Simulation summary

| crystal | symmetry | system | functional | remark | result | measured |
|---|---|---|---|---|---|---|
| monoclinic LaKGeSe₄ | P2₁, #4 | neutral native K interstitial, 28 atoms/cell | DFT-r2SCAN | - | calculated largest spacing between adjacent energy levels near the Fermi level 1.902 eV; calculated energy gap between occupied and unoccupied states 0.000 eV | - |
| monoclinic ZnCdMgS₃ | Cm, #8 | neutral vacancy on the S sublattice (next to 1 Cd, 2 Mg and 1 Zn), 36 atoms/cell | DFT-HSE06 | - | calculated largest spacing between adjacent energy levels near the Fermi level 2.809 eV; calculated energy gap between occupied and unoccupied states 2.809 eV | - |
| Cu2CdGeSe4 | Pc | - | HISS | doubtful | calculated largest spacing between adjacent energy levels near the Fermi level 1.326 eV | Cu2CdGeSe4 (α, stannite type, I-42m): band gap = 1.2 eV |
| cubic AlAuHf | F-43m, #216 | Zn dopant on an Al site, 1 in every 16 substituted | DFT-HSE06 | - | calculated largest spacing between adjacent energy levels near the Fermi level 0.862 eV; calculated energy gap between occupied and unoccupied states 0.000 eV | - |
| NiTa2O6 | P42/mnm | Cu substituting for Ni, 1 in 4 | GAM | doubtful: the moment doesn't fit the electron count, so bands are partly filled on this k-mesh | calculated largest spacing between adjacent energy levels near the Fermi level 0.771 eV; calculated energy gap between occupied and unoccupied states 0.000 eV | - |
| rhombohedral tristrontium tungstate | R-3, #148 | - | DFT-HSE06 | - | calculated largest spacing between adjacent energy levels near the Fermi level 4.699 eV; calculated energy gap between occupied and unoccupied states 4.699 eV | - |
| rhombohedral MoSc₂MgO₆ | R3, #146 | Sb dopant on a Mg site, 1 in every 4 substituted | B3LYP | doubtful | calculated largest spacing between adjacent energy levels near the Fermi level 1.826 eV | - |
| monoclinic Al₅Ga₅CdO₁₆ | Cm, #8 | neutral vacancy on the O sublattice (site 4 of 12), 27 atoms/cell | TASK | - | calculated largest spacing between adjacent energy levels near the Fermi level 2.672 eV; calculated energy gap between occupied and unoccupied states 2.672 eV | - |
| trigonal Sn₂TiBa₃O₉ | P-3m1, #164 | - | DFT-HSE06 | - | calculated largest spacing between adjacent energy levels near the Fermi level 4.300 eV; calculated energy gap between occupied and unoccupied states 4.300 eV | - |
| rhombohedral Pb₂AlLiO₆ | R3, #146 | neutral native O interstitial, 40 atoms/cell | DFT-HSE06 | - | calculated largest spacing between adjacent energy levels near the Fermi level 1.710 eV; calculated energy gap between occupied and unoccupied states 1.710 eV | - |
| angelellite (Fe₄As₂O₁₁) | - | - | HISS | not the ground state | calculated largest spacing between adjacent energy levels near the Fermi level 3.462 eV; calculated energy gap between occupied and unoccupied states 3.462 eV; max. atomic spin moment m_s 4.219 μ_B | ordered moment = 4.37 μB (for Fe, neutron powder diffraction) |
| rhombohedral Ba₃NaSbO₆ | R-3c, #167 | neutral vacancy on the O sublattice, 44 atoms/cell | DFT-PBEsol | - | calculated largest spacing between adjacent energy levels near the Fermi level 2.021 eV; calculated energy gap between occupied and unoccupied states 2.021 eV | - |